DFT results

La3Sc2InN6 (space group P3m1), neutral N vacancy (site 6 of 6), 36-atom cell, from the pure elements / MACE-MPA-0 (machine-learned potential) / formation energy 1.76 eV
WReSe4 (space group Cm), sheet, 1 layer / optB88-vdW / electron work function 4.46 eV
InGaSe2 (space group P-3m1), sheet, 3 layers / PBE+D3(BJ) (remark: doubtful) / conduction band minimum below the vacuum level 4.55 eV
Mg5 O6 Zn1 (space group No. 157) / DFT (PBE) / E_mix (ref. ZnO and MgO, both P63mc) -4.026 meV per atom
Mg1 O2 Zn1 (space group No. 156), N(O) defect (next to 3 Mg and 1 Zn), 1/16 substitution / PBE0 / calculated maximum gap around the Fermi energy 2.133 eV / calculated gap between the highest occupied and lowest unoccupied levels 0.000 eV / cell spin magnetic moment 1 Bohr magnetons / maximum local spin moment 0.565 Bohr magnetons; vs observed: Mg1 O2 Zn1 (alloy, P63mc): band gap 4.5 eV (film)
Se3 Te1 (space group No. 152) / PBE+D3(BJ) / theoretical density 5.713 g/cm3 / average nearest-neighbour interatomic distance 2.509 Å / average distance between Te and its 2 nearest neighbours 2.640 Å / average distance between Se and its 2 nearest neighbours 2.526 Å
MgZn3O4 (space group P-43m), Cu substituting for Zn, 8.33% Cu / DFT (PBE) / cell spin magnetic moment 1 Bohr magnetons / maximum local spin moment 0.574 Bohr magnetons
Al2 Cu1 S4, V(S) (q = 0) defect (next to 3 Cu) in a sheet, 28-site supercell / PBE+D3 / N(E) within ~0.4 eV of E_F 0.266 states/eV per atom
YN (space group P63/mmc), O substituting for N, 1 in 24 / r2SCAN meta-GGA (remark: doubtful) / cell spin magnetic moment 0.415 Bohr magnetons / maximum local spin moment 0.005 Bohr magnetons
C3 Hf5 N2 (space group No. 12), S(C) defect (site 1 of 2), 1/9 substitution / r2SCAN meta-GGA / energy of substitution 0.12 eV
N1 Zr2 (space group No. 136), (001)-oriented surface, 8.2 Å thick / WC / N(E) within ~0.2 eV of E_F 0.934 states/eV per atom
Bi1 Sb1 (space group No. 160), (11-20)-oriented surface, 4.5 Å thick / DFT (PBE) / IP 4.37 eV
Nb1 Se4 V1 (space group No. 10) / vdW-DF-cx (remark: doubtful: it includes the strain energy of another functional's geometry) / E_form -0.79 eV/atom
rutile-type CrO2, Ga(Cr) defect, 1/8 substitution / DFT-LDA (remark: doubtful: it includes the strain energy of another functional's geometry) / energy of substitution 1.49 eV
As7 Ga4 In3 (space group No. 8), Ga(In) (q = 0) defect (site 2 of 3), 42-site supercell / HSE06 hybrid DFT / calculated maximum gap around the Fermi energy 0.260 eV / calculated gap between the highest occupied and lowest unoccupied levels 0.260 eV
N6 Nb1 Ta5 (space group No. 189) / DFT (PBE) / N(E) within ~0.4 eV of E_F 0.104 states/eV per atom
monoclinic Ag2CO3, (001)-oriented surface, 4.9 Å thick / DFT (PBE) (remark: doubtful: it includes the strain energy of another functional's geometry) / surface energy 0.37 J m⁻²
Al1 Cu1 Nb2 (space group No. 47), Ga(Al) defect, -0.5% equibiaxial strain parallel to (001), a {100} plane of the underlying tetragonal lattice, Ga doping level 12.5% / DFT (PBEsol) / lattice parameter a 2.795 Å / unit-cell parameter b 4.000 Å / cell parameter along the c axis 5.504 Å / average bond length at the dopant site (12 nearest neighbors) 2.796 Å / lattice volume change on a per-atom basis 0.074 %
Cu2WS2Se2 (space group Fmm2), sheet, 2 layers / rev-vdW-DF2 / calculated minimum direct band gap 1.484 eV
Al4GeO8 (space group C2/m), (001) surface, 22.7 Å film / LAK (remark: doubtful: it includes the strain energy of another functional's geometry) / surface energy 1.69 J m⁻²
As2 In3 N1 (space group No. 44), (100)-oriented surface, 4.0 Å thick / DFT (PBEsol) / IP 5.28 eV
Cu5 Mn1 (space group No. 10), (001)-oriented surface, 12.7 Å thick / DFT (PBE) / calculated energy gap 0.00 eV
Ge, (001)-oriented surface, film thickness: 5.8 Å, termination: H / HSE06 hybrid DFT / calculated energy gap 2.53 eV
4H-GaSe, free-standing 2D crystal, 2L / PBE+D3(BJ) / cleaving energy 0.30 J m⁻²
Pt3 Ti1, (111) slab, ~9 Å thick, outermost Pt replaced by Pd / DFT (PBEsol) / electron work function 5.11 eV
In3AlN4 (space group Pm) / PW91 (remark: doubtful: it includes the strain energy of another functional's geometry) / E_form -0.26 eV/atom
Fe1 Sb2, (010) slab, ~13 Å thick, outermost Sb replaced by P / DFT (PBE) / magnetic moment per atom 0.16 μB per atom
Ba1 Bi1 Pb1 S6 Sb1 (space group No. 8) / DFT (PBE) / theoretical density 5.320 g/cm3 / average nearest-neighbour interatomic distance 2.659 Å / lattice parameter a 12.25 Å / unit-cell parameter b 7.184 Å / cell parameter along the c axis 7.410 Å / β angle of the conventional unit cell 123.9 °
WSiGe (space group Pmmn), (010) surface, 4.0 Å film / r2SCAN meta-GGA / electron work function 4.60 eV
W2MoSi6 (space group C2/m), (110) surface, 8.5 Å film / SevenNet-l3i5 (machine-learned potential) / surface energy 1.93 J m⁻²
N4 Si3, (0001) slab, roughly 7 angstroms thick / r2SCAN meta-GGA / conduction band minimum below the vacuum level 3.64 eV
AlGa3P3As (space group Amm2) / DFT (PBEsol) / largest normal-mode wavenumber at the simulation cell's Brillouin-zone center 423.6 cm-1 / E_mix (ref. Ga4P3As and Al4P3As, both Amm2) -1.732 meV per atom